Crystal, Symmetry, Case, Functional, Remark, Theoretical band gap [eV], experiment
Au3SF2, "Immm, #71", -, vdW-DF3-opt1, -, 0.00, -
divanadium pentoxide, "P-1, #2", at 12 GPa, GW (G0W0@HSE06), -, 3.07, "V2O5 (Pmmn): band gap = 2.17 eV (n-type, bulk oxide)"
KAgC2, P4/mmm, -, vdW-DF-cx, -, 2.40, -
AlB3SbAs3, "Cm, #8", -, DFT-HSE06, -, 0.95, -
KAu, P-6m2, -, DFT-HSE06, -, 1.82, -
InAl2Sb3, "I-4m2, #119", -, DFT-HSE06, -, 1.49, -
BaSr3Sb2O, I4mm, -, r2SCAN0+SOC, -, 2.05, -
CdAl4As4S, "R3m, #160", +0.75% biaxial strain in the (0001) plane, DFT-HSE06, -, 2.34, -
V6In2N, "Fm-3m, #225", -, DFT-r2SCAN, -, 0.00, -
ordered Ti2Sn0.5Ge0.5AsTe2, "I-42m, #121", at 6 GPa, HSE06+D3(BJ), -, 0.00, -
YMoN3, "Cmcm, #63", -, DD-r2SCANH, -, 1.70, -
Li2ZnGeS4, I-42m, on the lattice of Li2ZnGeSe4, DD-PBE0, -, 3.25, "unstrained Li2ZnGeS4 (β, monoclinic, Pc): band gap = 3.49 eV"
MgRh2Si, "Fm-3m, #225", -, HSEsol, -, 0.00, -
Ca4Au, "Pm-3m, #221", on the lattice of Ca4Ni, MS2, -, 0.00, -
Zr2TiNiSi4, "Pm, #6", -, DFT-HSE06, -, 0.00, -
zircon-type lutetium vanadate, "I41/amd, #141", -, DFT-PBEsol, -, 2.88, band gap = 3.76 eV (optical absorption)
ordered In0.2Ga0.8P0.4As0.6, "R3m, #160", +2.4% biaxial strain in the (0001) plane, r2SCANh, -, 1.20, -
N2O, Pnma, at 1 GPa, GW (G0W0@PBEsol), -, 10.31, -
MgSn2, "C2/m, #12", -, DFT (LDA), -, 0.00, -
ordered WVS0.5Se3.5, "P3m1, #156", on the lattice of W2Mo2SSe7, HISS, -, 0.00, -
LiScCl4, "P2/m, #10", -, HSE06+D3, -, 4.57, -
Co3PtN, "Pm-3m, #221", -2% biaxial strain in the (001) plane, r2SCAN+SOC, -, 0.00, -
In3Al3P5N, P3m1, -, optB86b-vdW, -, 0.00, -
Cu2GeS2Se, Imm2, -, DFT-HSE06, doubtful, 0.75, -
ZrNbMo2N4, Pmm2, -, TM, -, 0.00, -
Na3Ag3As2, "R-3m, #166", -, DFT-HSE06, -, 0.81, -
magnesium indium selenide, "I-42m, #121", -, AM05, -, 1.08, -
zinc monosulfide, "P3m1, #156", +0.8% biaxial strain in the (0001) plane, HISS, -, 3.90, "unstrained ZnS (zincblende, F-43m): band gap = 3.8 eV (direct)"
carborundum, "P-6m2, #187", at 2 GPa, r2SCAN+rVV10, -, 1.83, SiC (2H) at ambient pressure: band gap = 3.33 eV (low temperature)
graphite (carbon), "P63/mmc, #194", +1.2% shear strain between [11-20] and [0001], LDA (VWN), -, 0.00, "unstrained C (graphite, P63/mmc): band gap = 0.0 eV (0 K)"
Rb2KInBr4, P2/m, -, RS-DDH, -, 5.09, -
rock-salt bismuth monoselenide, -, -, DFT (LDA), -, 0.00, -